Simulation summary

When calcium metaborate(I) is calculated with HSE06, the calculated bandgap is 7.03 eV. We ran HSEsol on NaCdAs (sodium cadmium arsenide) (Pbca, no. 61) and found that its volume is 21.9 A^3/atom. In the lab, NaCdAs (Pnma) shows a volume of 22.71 Å³/atom (diffraction). We ran r2SCAN+rVV10 on KNbS2 (potassium niobium sulfide) (P63/mmc, no. 194) and found that its minimum directional electron effective mass is 0.59 m₀, its electron effective mass in the heaviest direction is 1.26 m₀, its splitting between the lowest and next conduction bands at the conduction band minimum is 0.53 eV, its smallest vertical gap to the next band up among states near the conduction band edge is 0.00 eV, its splitting between the spin-up and spin-down conduction band minima is 0.00 eV and its smallest principal effective mass of holes is 0.40 m₀. We ran r2SCAN+U on Ba2V3O9 (barium vanadium oxide) (P21, no. 4) and found that its calculated smallest valence-to-conduction band separation at the same k-point is 1.71 eV. We ran PBEsol on Sc3P2S (P63/mmc, no. 194) and found that its electron-phonon resistivity at 300 K along the direction of highest conductivity is 11.50 μΩ-cm, its ratio of the largest to the smallest principal resistivity is 9.85, its resistivity due to phonon scattering at 77 K, calculated with Ziman's formula is 1.34 μΩ-cm, its temperature coefficient of the phonon-limited resistivity at 300 K is 0.410 % per K, its Drude transport lifetime τtr at T = 300 K is 25.4 fs and its unscreened plasma energy ħω_p calculated with the PBEsol functional is 3.43 eV. We ran r2SCAN, with independent particles on AlB2 (aluminum diboride) (R-3m, no. 166) and found that its 193 nm k value of the film is 1.86, its real part of the film's complex refractive index at 193 nm is 2.47 and its layer thickness d (OD = 3, λ = 193 nm) is 55 nm. When Ga2Ge2TeSe (R3m, no. 160) is calculated with r2SCAN+D4, the density is 5.23 g/cm³ and the formation energy with respect to competing phases is 15 meV/atom. When Hf4Te3Se5 (Pm, no. 6) (temperature: 300, bands: hse06, doping: 20) is calculated with Boltzmann transport with scattering in proportion to the density of states (r2SCAN's bands fitted to HSE06's, with spin-orbit coupling), the S (n-type, 10²⁰ cm⁻³, 300 K, τ ∝ 1/DOS) is -24 μV K⁻¹ and the Seebeck coefficient at 300 K and a hole concentration of 10²⁰ cm⁻³ (scattering rate proportional to the DOS) is 42 μV K⁻¹. When AgCuO2 (silver copper oxide) (C2/m, no. 12) is calculated with r2SCAN+U, with independent particles, the 365 nm k value of the film is 1.55 and the real part of the film's complex refractive index at 365 nm is 1.42. When Fe9AsTe7 (P4mm, no. 99) is calculated with r2SCAN, the volume is 24.1 A^3/atom. When a (302)-oriented surface of HfZrO (hafnium zirconium oxide) (P21/c, no. 14) is calculated with r2SCAN, the vacuum work function is 3.18 eV. When HfO2 (I4/m) is calculated with PBE0, the volume is 15.9 A^3/atom. As measured, HfO2 (P21/c) has a volume of 11.53 Å³/atom (diffraction). We ran linear response in r2SCAN on La2Y (I4/mmm) (spin-orbit: if heavy) (remark: relaxed again to a volume 9% larger than its try's) and found that its electron-phonon coupling strength from r²SCAN with any correction for spin-orbit interaction is 2.38. We ran PBEsol+DMFT at 600 K on Mg2MnTi3O8 (magnesium manganese titanium oxide) (R-3m, no. 166) (double counting: following, bands: pbesol, kelvin: 600) (remark: with mostly assumed scattering) and found that its thermoelectric power factor S²σ of the paramagnetic phase at 600 K from DMFT is 15.5 μW/(cm K²) and its κe(600 K) from paramagnetic DMFT is 2.5 W m-1 K-1. When SnCd2GeP4 (I-4, no. 82) is calculated with r2SCAN, the shear modulus is 35 GPa and the Young's modulus is 89 GPa. We ran Boltzmann equation in r2SCAN+U on Ni2GeO4 (Fd-3m) (temperature: 300) (remark: without scattering by spins) and found that its average lattice thermal conductivity at 300 K (r2SCAN+U) is 35.9 W m-1 K-1, its minimum over directions of the lattice thermal conductivity κl at 300 K from Boltzmann transport using r2SCAN with a Hubbard U correction is 35.89 W m-1 K-1 and its lattice thermal conductivity anisotropy κ_max/κ_min at 300 K (r2SCAN+U, BTE) is 1.00.